First-principles data

| crystal | symmetry | system | experimental value | method | result |
|---|---|---|---|---|---|
| cubic AlLaO3 | - | uniaxial [111] strain of -4.5% | unstrained AlLaO3 (amorphous): band gap = 5.6 eV | HSE06 hybrid DFT | theoretical band gap 4.74 eV |
| anatase O2Ti | - | under 12 GPa | - | DFT (PBE) | change in volume -6.306 % |
| AlIn3O6 | R3 | - | - | HSE03 | theoretical band gap 2.90 eV |
| kappa-Al2O3 | - | (010) biaxial strain, ε = +1.2% | unstrained Al2O3 (Pna21): volume = 8.97 Å³/atom (diffraction) | rigid-ion Morse (force field) | volume 8.8 Å³ per atom |